| Formula | Symmetry | System | Method | Remark | Result | expt. |
|---|---|---|---|---|---|---|
| BaMgTe2 | R-3m | - | HSE06 | without LO-TO splitting | highest optical phonon frequency at Γ 203 cm^-1 | - |
| GaAl3N3As | Pm | -0.8% uniaxial strain along [100] | LDA | - | density of states N(E) averaged over approximately E_F ± 0.2 eV 0.073 states/eV per atom; strain energy per atom 0.669 meV per atom; uniaxial tensile stress (negative in compression) -1.936 GPa | - |
| Ti4Pt | R-3m | on the lattice of V4Pt | r2SCAN | - | min. optical phonon freq. at Γ (imag. as negative) 190.1 cm^-1 | - |
| AlCo3Pt2 | P2/m | - | r2SCAN | doubtful: the cell isn't fully relaxed | magnetic moment 0.98 μ_B/atom | - |
| TiCu2Al | P4mm | - | PBEsol | - | cell volume per atom 13.4 Å^3/atom | TiCu2Al (Fm-3m): volume 13.66 Å³/atom (diffraction) |
| HgZn3S2Se2 | Pm | - | rSCAN | doubtful: it includes the strain energy of another functional's geometry | E_form -0.72 eV atom⁻¹ | - |
| Ir2CuAl | P4/mmm | - | r2SCAN | - | ρ(300 K) 17.8 μΩ·cm | - |
| SrTiO3 | R-3 | +3% biaxial strain in the (10-10) plane, other dimensions held | HISS | - | calculated minimum direct band gap 6.056 eV | unstrained SrTiO3 (cubic perovskite): smallest direct gap 3.75 eV (Γ-Γ) |
| LaPtAs | Cmcm | - | MS0 | - | cell volume per atom 22.2 Å^3/atom | - |
| NbAl | Cmmm | - | r2SCAN | - | cell volume per atom 16.6 Å^3/atom | - |
| Ba4Sr2ZrO8 | I4/mmm | - | SevenNet-0 (machine-learned potential) | - | E_form -2.78 eV atom⁻¹ | - |
| chalcopyrite ZnSnN2 | I-42d | at 2.5 GPa | r2SCAN | - | min. optical phonon freq. at Γ (imag. as negative) 141.1 cm^-1 | - |
| BaSrTa4O12 | P2/m | - | r2SCAN | doubtful: the cell and its end members may not have kept one structure | ΔE_mix vs. Pbam BaTa2O6 and Pbam SrTa2O6 3.925 meV per atom | - |
| SnGe4C | I-4m2 | - | PET-OMAD-S (machine-learned potential) | without LO-TO splitting | highest optical phonon frequency at Γ 490 cm^-1 | - |
| NaClF6 | R-3 | - | PET-MAD-S 1.6 (machine-learned potential) | - | incompressibility 23 GPa | - |
| Be2Ge2BiSb3 | C2 | - | MACE-MPA-0 (machine-learned potential) | - | cell volume per atom 26.6 Å^3/atom | - |